Computed values

crystal & space group & system & method & calculated bandgap energy [eV] & expt. \\
\hline
tetragonal Pd4Se & P-42_1c & - & DFT (PBEsol) & 0.00 & band gap = 0 eV (a metal, no gap) \\
Ag4Cu & - & (0001) film, about 11 Å thick ({111} on the underlying cubic axes) & HISS & 0.00 & - \\
tetragonal Ag2In2Sn & P4/mbm & (101) surface, slab thickness = 6.1 Å & HSE06 hybrid DFT & 0.00 & - \\
Bi2Se2Te & Immm & (100) surface, 12.7 Å film & r2SCAN meta-GGA & 1.16 & bulk Bi2Se2Te (alloy, R-3m): band gap = 0.25 eV (ARPES at 10-80 K) \\